tetragonal PbGeO2 (space group P4mm, No. 99) by LDA → bulk modulus B 54 GPa
tetragonal TiCs2BrI5 (space group I4mm, No. 107) by PET-OMAD-S (machine-learned potential) → bulk modulus B 12 GPa
orthorhombic GeZrO4 (space group Cmmm, No. 65) by rigid-ion Morse (force field) → bulk modulus B 275 GPa; vs experimental value: GeZrO4 (I41/a): bulk modulus 238 GPa (high-pressure angle-dispersive powder X-ray diffraction)
rhombohedral PbSiGeC (space group R3m, No. 160) by PET-OMAD-S (machine-learned potential) → bulk modulus B 78 GPa
wurtzite HgS by PBEsol → bulk modulus B 60 GPa; vs experimental value: HgS (P3221): bulk modulus 19.4 GPa (powder, high-pressure X-ray diffraction to 20 GPa)
trigonal Bi3Te2Se (space group P-3m1, No. 164), lattice fixed to that of Bi3Te2S by PBE+D3(BJ) → bulk modulus B 49 GPa
cubic Pd (space group Fm-3m, No. 225) by LDA → bulk modulus B 232 GPa; vs experimental value: bulk modulus 189 GPa (isothermal)
trigonal CaGeMoO6 (space group P312, No. 149) by PBE → bulk modulus B 103 GPa